{"compound": "rhombohedral SrCaC2O6", "space_group": "R-3", "method": "MACE-MPA-0 (machine-learned potential)", "V/N [A^3/atom]": 14, "experimental value": "SrCaC2O6 (Pmc21): volume 12.24 Å³/atom (diffraction)"}
{"compound": "TiAgZnCd", "space_group": "P4mm", "method": "optB86b-vdW", "V/N [A^3/atom]": 17}
{"compound": "Ag2VPO6", "space_group": "C2/m", "system": "at 8 GPa", "method": "DFT (PBEsol)", "V/N [A^3/atom]": 11, "experimental value": "Ag2VPO6 (C2/m) at ambient pressure: volume 12.33 Å³/atom (diffraction)"}
{"compound": "hexagonal WReS4", "space_group": "P-6m2", "method": "r2SCAN+D3(BJ)", "V/N [A^3/atom]": 18}